Calculated properties

According to r2SCAN, NbRuRhGa in I$\bar{4}$m2, #119 has a unscreened plasma energy of free electrons of 4.48 eV, a least unscreened plasma energy over polarisations of 1.77 eV, a lowest plasmon of 14.91 eV, a sunlight absorbed by an opaque piece of 44 %, a daylight through a 10 nm film of 14 % and a width of hyperbolic range of 0.82 eV.

According to r2SCAN, BaRhP in P2$_1$3, #198 has a states at the Fermi level per eV per atom of its element (Ba 5d) of 0.18, a states at the Fermi level per eV per atom of its element (Rh 4d) of 0.32 and a states at the Fermi level per eV per atom of its element (P 3p) of 0.24.

At the r2SCAN level, Pd$_8$PtBi$_2$ in Immm, #71 shows a field gradient Vzz (Bi) of -12.1 ×10²¹ V/m², a field gradient's asymmetry (Bi) of 0.40, a quadrupole coupling size (Bi) of 123 MHz and a highest NQR line (Bi) of 20.2 MHz.

At the r2SCAN level, MgAu$_4$Zn$_2$Ga in R$\bar{3}$m, #166 shows a reflectance (450 nm) of 80 %, a reflectance (550 nm) of 75 %, a reflectance (633 nm) of 75 % and a reflectance (650 nm) of 76 %.

According to r2SCAN, Na2N2O3·H2O in Pbcm has a shear modulus of 13.7 GPa, a Young's modulus of 37.0 GPa, a Poisson ratio of 0.35, a density of 2.30 g/cm³, a hydrostatic bulk modulus of 39.9 GPa and a universal anisotropy index of 3.8.

According to r²SCAN+U shifted to the HSE06 gap, LiZn$_2$V$_3$O$_8$ in C2/c, #15 has a calculated onset above band gap of 0.19 eV, an onset of direct absorption at 10 per μm of 2.32 eV, a direct absorption at 589 nm of 0.00 per μm and an efficiency of an ideal solar cell 0.5 μm thick by direct absorption of 16.5 %.

At the r2SCAN level, SrCoNi2 in R-3m shows a states at the Fermi level per eV per atom of its element (Sr 4d) of 0.28, a states at the Fermi level per eV per atom of its element (Co 3d) of 0.82 and a states at the Fermi level per eV per atom of its element (Ni 3d) of 1.10.

According to HSE06, Sr8As3PBr4 in R-3m has a calculated band gap of 2.1 eV.

According to r2SCAN, CsNa2TcO4 in I-42m has a net magnetic moment of 0.0 μB per atom.

At the r²SCAN+U+rVV10 level, NaTi$_2$Cl$_7$ in P2$_1$/m, #11 shows an energy above hull of 48 meV/atom and a density of 2.40 g/cm³.

At the r2SCAN level, Ni$_{11}$In$_5$ in P2/m, #10 shows a mean Bader charge (Ni) of -0.21 e and a mean Bader charge (In) of 0.46 e.

According to r2SCAN, MgPt2Cu in Cmmm has a volume of 14 Å³ per atom.

At the r²SCAN+rVV10 level, C$_{20}$H$_{36}$NiS$_8$ in P$\bar{1}$, #2 shows an elastic constant (C24) of 0.0 GPa, an elastic constant (C25) of 0.0 GPa, an elastic constant (C26) of 4.5 GPa, an elastic constant (C34) of 1.1 GPa, an elastic constant (C35) of 4.6 GPa and an elastic constant (C36) of -0.8 GPa.

According to r2SCAN, YMg14Zr in P-6m2 has a field gradient Vzz (Y) of 5.90 ×10²¹ V/m², a field gradient's asymmetry (Y) of 0.00, a field gradient Vzz (Zr) of 4.63 ×10²¹ V/m², a field gradient's asymmetry (Zr) of 0.00, a quadrupole coupling size (Zr) of 19.7 MHz and a highest NQR line (Zr) of 5.91 MHz.

At the r2SCAN level, Ra2RuF8 in C2/m, monoclinic shows a mean field temperature of 1.9 K, a Curie Weiss temperature of -2.3 K, a magnon bandwidth of 0.54 meV and a fastest magnon speed of 0.39 km/s.

At the r2SCAN level, V5S8 in P-1 shows a formation energy of -1.2 eV per atom.

According to r2SCAN, CoRuAlGe in F-43m (remark: metallic, and in good metals electrons carry most of the heat) has a bulk over shear modulus of 2.71, a longitudinal sound speed of 5.94 km/s, a transverse sound speed of 2.95 km/s, a mean sound speed of 3.31 km/s, a Debye temperature of 425 K and a minimum lattice thermal conductivity of 1.2 W/(m K).

At the r²SCAN+rVV10 level, BaH$_2$I in Amm2, #38 shows a hole density of states mass of 2.3 m_e, an effective density of valence states at 300 K of 9e+19 per cm³ and a distance to the next valence band of 0.87 eV.

According to r²SCAN+rVV10 shifted to the HSE06 gap, InCl$_3$ in C2/m, #12 has an onset of direct absorption at 1 per μm of 5.05 eV, a calculated onset above band gap of 0.13 eV, an onset of direct absorption at 10 per μm of 5.48 eV, a direct absorption at 589 nm of 0.00 per μm and an efficiency of an ideal solar cell 0.5 μm thick by direct absorption of 0.0 %.

According to r²SCAN+rVV10, Y$_4$SnTe$_3$ in Cmmm, #65 has an electrons per atom (filled shells, Te 5s) of 1.6, a band centre from the Fermi level (filled shells, Te 5s) of -12.77 eV, an electrons per atom (filled shells, Te 5p) of 4.5 and a band centre from the Fermi level (filled shells, Te 5p) of -4.44 eV.

According to r2SCAN, Sr$_6$PdZn$_5$ in Cmmm, #65 has an absorption of a small sphere in water (400 to 700 nm) of 36 μm²/μm³ and an absorption of a small sphere in water (700 to 1350 nm) of 7.3 μm²/μm³.

At the r2SCAN level, Ba$_2$SrSbO$_6$ in Fm$\bar{3}$m, #225 shows a volume of 16 Å³ per atom.

At the r²SCAN+rVV10 level, Ca2PdGa in R3m shows a mean Bader basin volume (Ca) of 24.1 Å³, a mean Bader basin volume (Pd) of 36.0 Å³ and a mean Bader basin volume (Ga) of 30.5 Å³.

According to r2SCAN, CoPd$_9$Zn$_2$ in P4/mmm, #123 has a states at the Fermi level per eV per atom of its element (Co 3d) of 0.97, a states at the Fermi level per eV per atom of its element (Pd 4d) of 1.04 and a states at the Fermi level per eV per atom of its element (Zn 3d) of 0.011.

According to r²SCAN+rVV10, BaY$_2$Cl$_8$ in C2/c, #15 has a mean Bader basin volume (Ba) of 26.1 Å³, a mean Bader basin volume (Y) of 14.0 Å³ and a mean Bader basin volume (Cl) of 29.9 Å³.

At the r2SCAN level, NASICON-type RbTi$_2$(PO$_4$)$_3$ shows a volume of 13 Å³ per atom. Experimentally, it has a volume of 12.97 Å³/atom (295 K, diffraction).

At the r2SCAN level, Sr$_2$Zn$_{15}$In$_2$ in R$\bar{3}$m, #166 shows a permittivity at 633 nm (ε1) of -19 and a permittivity at 633 nm (ε2) of 40.

According to r2SCAN, ZrTiCo$_{11}$ in Imm2, #44 has a states at the Fermi level per eV per atom of its element (Zr 4d) of 0.76, a states at the Fermi level per eV per atom of its element (Ti 3d) of 0.82 and a states at the Fermi level per eV per atom of its element (Co 3d) of 0.64.

According to r²SCAN+rVV10, C$_{12}$H$_8$Br$_2$GeN$_2$ in C2/c, #15 has a hole mass (at 11° from [10−1]) of 2.7 m_e and a hole mass (at 13° from [101]) of 9.2 m_e.

At the r²SCAN+rVV10 level, RbKPdS2 in Imm2 shows an electron density of states mass of 3.4 m_e, an effective density of conduction states at 300 K of 1.5e+20 per cm³, a distance to the next conduction band of 2.58 eV, a hole mass of 1.6 m_e, a hole density of states mass of 5.8 m_e and an effective density of valence states at 300 K of 3.5e+20 per cm³.

According to r2SCAN, BaMg$_2$AuGe in I4mm, #107 has a reflectance (450 nm) of 54 %, a reflectance (550 nm) of 57 %, a reflectance (633 nm) of 56 % and a reflectance (650 nm) of 54 %.

At the r²SCAN+rVV10 shifted to the HSE06 gap level, C$_{11}$H$_{10}$N$_4$O in Aea2, #41 shows a refractive index at long wavelengths of 1.86, an electronic permittivity of 3.45, a refractive index at 589 nm of 1.92, a birefringence at long wavelengths of 0.326, a birefringence at 589 nm of 0.379 and a Abbe number of 18.